Computed values

Calculations on Rh (Fm-3m) with LAK yield a V/N of 14.5 Å^3/atom. Measurements on it find a volume of 13.75 Å³/atom (diffraction).